At the revPBE+D3 level, Re2O7 (No. 19) (remark: D3 may have made this false) shows an atomic volume of 15.0 Å³/atom. As measured, Re2O7 (P212121) has a volume of 14.38 Å³/atom (diffraction). At the RPBE level, rock-salt LaN (Fm-3m) shows an atomic volume of 19.1 Å³/atom. Experimentally, it has a volume of 18.30 Å³/atom (diffraction). According to DFT-PBE, SeO2 (No. 135) has an atomic volume of 16.8 Å³/atom. As measured, it has a volume of 14.75 Å³/atom (286 K, diffraction). According to PBE+D3, LiGaS2 (Pna21) has an atomic volume of 19.6 Å³/atom. In experiments on LiGaS2 (Pna21), the volume is 20.01 Å³/atom (diffraction). According to RPBE, Ba5Nb4O15 (No. 164) has an atomic volume of 15.2 Å³/atom. When it is measured, the volume is 14.28 Å³/atom (298 K, diffraction). At the BLYP level, B2 ScRu shows an atomic volume of 17.2 Å³/atom. As measured, it has a volume of 16.43 Å³/atom (diffraction). According to AM05, orthorhombic As2O5 has an atomic volume of 12.4 Å³/atom. When it is measured, the volume is 12.07 Å³/atom (diffraction). According to B3LYP, SrMgSnSe4 (No. 43) has an atomic volume of 31.0 Å³/atom. Experiment gives it a volume of 28.47 Å³/atom (293 K, diffraction). According to BLYP, Ba5In4Te4S7 (No. 44) has an atomic volume of 35.3 Å³/atom. In the lab, Ba5In4Te4S7 (Imm2) shows a volume of 31.43 Å³/atom (293 K, diffraction). At the r2SCAN0 level, orthorhombic ZnSiN2 shows an atomic volume of 10.2 Å³/atom. At the rev-vdW-DF2 level, sphene (CaTiSiO5) (No. 15) shows an atomic volume of 11.6 Å³/atom. When CaTiSiO5 (C2/c) is measured, the volume is 11.49 Å³/atom (diffraction). According to HSE06+D3, MgCr2O4 (No. 227) has an atomic volume of 10.1 Å³/atom. Experiment gives it a volume of 10.33 Å³/atom (diffraction). At the DFT-HSE06 level, B2 ScAu shows an atomic volume of 19.5 Å³/atom. When it is measured, the volume is 19.14 Å³/atom (diffraction). According to HSE06+D3, K3SmAs2S8 (No. 15) has an atomic volume of 25.8 Å³/atom. When it is measured, the volume is 27.49 Å³/atom (220 K, diffraction). At the r2SCANh level, C15 HfCo2 (Fd-3m) shows an atomic volume of 13.8 Å³/atom. In experiments on it, the volume is 13.68 Å³/atom (diffraction). According to revPBE+D3, monoclinic WO2 has an atomic volume of 11.2 Å³/atom. Experiment gives it a volume of 11.09 Å³/atom (diffraction). At the DFT-PBEsol level, Mn3B4 (No. 71) shows an atomic volume of 7.7 Å³/atom. Measurements on it find a volume of 8.24 Å³/atom (diffraction). According to r2SCAN+D4, layered LiVO2 (No. 166) has an atomic volume of 8.7 Å³/atom. At the r2SCAN0 level, BaLa2ZnO5 (No. 140) shows an atomic volume of 15.2 Å³/atom. Experiment gives it a volume of 15.37 Å³/atom (diffraction). At the rev-vdW-DF2 level, Ti2AlN (P63/mmc) shows an atomic volume of 13.1 Å³/atom. At the r2SCAN+rVV10 level, pyrochlore Yb2Ti2O7 shows an atomic volume of 11.3 Å³/atom. Experiment gives Yb2Ti2O7 (Fd-3m) a volume of 11.48 Å³/atom (293 K, diffraction). At the PBE0 level, CuHg(SeO3)2 (No. 14) shows an atomic volume of 15.3 Å³/atom. Measurements on it find a volume of 14.51 Å³/atom (293 K, diffraction). According to OFR2, skutterudite CeFe4P12 has an atomic volume of 13.7 Å³/atom. At the BLYP level, alpha-Mg3Bi2 shows an atomic volume of 30.0 Å³/atom. According to rev-vdW-DF2, InSb2Se4Br (No. 12) has an atomic volume of 27.7 Å³/atom. In the lab, it shows a volume of 27.35 Å³/atom (293 K, diffraction). According to r2SCAN+D3, skutterudite RhAs3 has an atomic volume of 18.9 Å³/atom. Experiment gives it a volume of 18.86 Å³/atom (diffraction). At the PBE+D3 level, SbTeI (C2/m) shows an atomic volume of 34.3 Å³/atom. In the lab, it shows a volume of 34.63 Å³/atom (diffraction). According to RPBE, Cs2CuNbSe4 (No. 70) has an atomic volume of 39.3 Å³/atom. In the lab, it shows a volume of 33.39 Å³/atom (293 K, diffraction). At the DFT-HSE06 level, RbFeMo2O8 (No. 164) shows an atomic volume of 18.0 Å³/atom. According to r2SCAN+D3, Cr7C3 (No. 62) has an atomic volume of 9.2 Å³/atom. When it is measured, the volume is 9.63 Å³/atom (diffraction). According to HSEsol, orthorhombic LaScO3 has an atomic volume of 12.9 Å³/atom. Experimentally, it has a volume of 13.31 Å³/atom (diffraction). At the rVV10 level, pyrite-type NiSe2 (No. 205) shows an atomic volume of 18.3 Å³/atom. When NiSe2 (Pa-3) is measured, the volume is 17.67 Å³/atom (diffraction).